- MgCdVO4 [Cm]: DFT (r2SCAN) (remark: without LO-TO splitting) highest zone-center phonon 737 cm-1
- CsRbAu2Te2Se4 [C2], -0.5% axial strain in the [100] direction: DFT (r2SCAN) volume 34.2 Å³/atom
- Cs2NaLiSe2 [P-4m2]: PET-OMAD-S+D3(BJ) (machine-learned potential) volume 28.5 Å³/atom
- NaN3 [I4/mcm]: DFT-PBEsol bulk modulus 32 GPa [measured: NaN3 (C2/m): bulk modulus 17.56 GPa (equation of state)]